First-principles data

At the DFT-PBE level, FePI [Pmn2<sub>1</sub>] (uniaxial [010] strain of -1%) shows a calculated band gap E<sub>g</sub> of 0.39 eV.
When Th2Pd (I4/mcm) is measured, the band gap is 0 eV (C16, a metal, no gap). According to DFT-r2SCAN, Th<sub>2</sub>Pd [I4/mcm] has a calculated band gap E<sub>g</sub> of 0.00 eV.
At the DFT-HSE06 level, a nanosheet of BeSiCSe (constrained to the BeSiCTe lattice) shows a calculated band gap E<sub>g</sub> of 1.60 eV.
According to DFT (LDA), L10 TiGa [P4/mmm] has a N(E) within ~0.2 eV of E<sub>F</sub> of 0.689 states/eV per atom and a ⟨v<sub>F</sub>⟩ of 4.258 10⁵ m/s.
At the rev-vdW-DF2 level, ordered W<sub>0.5</sub>Mo<sub>0.5</sub>O<sub>3</sub> [Imma] (remark: doubtful: the gap is so narrow that the bands may be crossed or inverted) shows a calculated smallest valence-to-conduction band gap at the same k-point of 0.072 eV.
According to DFT-PBEsol, RhAgCu [P3m1] has a volume of 13.9 Å³ per atom.
At the DFT-PBEsol level, Li<sub>4</sub>Fe<sub>3</sub>CoO<sub>8</sub> [R-3m] (uniaxial [0001] strain of -1%) (remark: doubtful) shows a N(E) within ~0.4 eV of E<sub>F</sub> of 0.497 states/eV per atom.
According to DFT-PBE, SrPtSb [P-6m2] (+1.5% isotropic strain within the (0001) plane) (remark: without LO-TO splitting) has a highest-frequency Γ mode without LO–TO splitting of 166 cm⁻¹.
At the DFT-r2SCAN level, ordered Mg<sub>0.2</sub>Zn<sub>0.8</sub>O [C2/m] (-1.5% biaxial strain parallel to (001), zero out-of-plane strain) shows a softest optical mode frequency at q = 0 (negative if unstable) of 133.2 cm⁻¹, a direction-averaged optical dielectric constant of 4.276 and a n<sub>∞</sub> (orientational average) of 2.068.
At the HSEsol level, SnSi4 [Cm] (+1.2% biaxial strain in the (001) plane) shows a calculated smallest valence-to-conduction band gap at the same k-point of 0.763 eV.
Experimentally, ScAlO3 (perovskite, Pnma) has a density of 4.28 g/cm³. At the DFT-PBE level, ScAlO<sub>3</sub> [R3c] shows a mass density of 3.963 g/cm³, a ⟨d<sub>NN</sub>⟩ of 1.928 Å, a unit-cell edge length a of 5.111 Å, a c lattice constant of 13.32 Å and a mean Sc-site bond distance (CN = 6) of 2.142 Å.
According to DFT-PBE, beta-Si<sub>3</sub>N<sub>4</sub> [P6<sub>3</sub>/m] (+2% isotropic strain within the (0001) plane) (remark: doubtful) has a directionally averaged hole effective mass (harmonic mean) of 1.229 m₀ and an energy difference ΔE with respect to the unstrained lattice of 13.82 meV atom⁻¹.
Measurements on Cu2O (Pn-3m) at ambient pressure find a volume of 12.97 Å³/atom (diffraction). At the PET-OMAD-S (machine-learned potential) level, cuprite Cu<sub>2</sub>O (under 6 GPa pressure) shows a volume of 12.0 Å³ per atom.
According to rSCAN, a nanosheet of SnCdSe<sub>2</sub> has an effective mass of electrons of 0.32 m₀.
At the DFT-PBEsol level, ordered Zr<sub>0.8</sub>Ti<sub>0.2</sub>N [C2/m] (-1.5% isotropic strain within the (001) plane) shows a calculated band gap E<sub>g</sub> of 0.00 eV.
At the SevenNet-0 (machine-learned potential) level, La<sub>3</sub>Ir<sub>4</sub>Fe<sub>4</sub>B<sub>6</sub> [Fmm2] shows a softest optical mode frequency at q = 0 (negative if unstable) of 64.59 cm⁻¹.